formula & space group & theory & heat of formation [eV/atom] & experimental value \\
\hline
orthorhombic Li$_2$SiO$_3$ & Cmc2$_1$, No. 36 & PET-OMATPES (a learned potential that was trained on r2SCAN), at its own relaxed structure and not DFT's & -2.7 & formation enthalpy -1649.5 kJ/mol (single crystal, 298.15 K) \\
NiCO3 & R-3c & PBE+U & -1.6 & formation enthalpy -680 kJ/mol (298 K) \\
rock-salt LaS & Fm-3m & r2SCAN+rVV10 & -2.5 & formation enthalpy -455 kJ/mol (298 K, thermochemical tables) \\
orthorhombic PbB$_4$O$_7$ & Pmn2$_1$, No. 31 & rev-vdW-DF2 & -2.4 & formation enthalpy -2.468 eV/atom (298 K) \\
C15 LuFe$_2$ & Fd$\bar{3}$m, No. 227 & vdW-DF3-opt2 & -0.2 & - \\
cubic UO$_2$ & Fm$\bar{3}$m, No. 225 & PBE & -3.3 & formation enthalpy -1130 kJ/mol (293 K) \\
orthorhombic BiNbO$_4$ & - & r2SCAN & -2.3 & - \\